Computed values

According to r2SCAN+SOC, YLuZrP₃ (No. 63) has an atomic volume of 20.6 A^3/atom. According to GGA-PBEsol, Ru2Rh (P-6m2) has an atomic volume of 13.4 A^3/atom. According to OFR2, NaO (No. 187) has an atomic volume of 12.4 A^3/atom. As measured, NaO (P-62m) has a volume of 12.48 Å³/atom (diffraction). At the GGA-PBEsol level, HgTe (P3221) shows an atomic volume of 30.0 A^3/atom. As measured, HgTe (F-43m) has a volume of 33.50 Å³/atom (diffraction). At the GGA-PBEsol level, Fe₃Al₂Sn (No. 164) shows an atomic volume of 12.5 A^3/atom. According to HSE06, Ti₃Pd₅ (No. 123) (under biaxial strain of +3% in the (001) plane) has an atomic volume of 15.8 A^3/atom. According to HSEsol, CoPdPt2Ni4Ge2Si2 (I4mm) has an atomic volume of 12.2 A^3/atom. At the r²SCAN level, Zr₃Ag₃Cu₂ (No. 189) shows an atomic volume of 18.2 A^3/atom.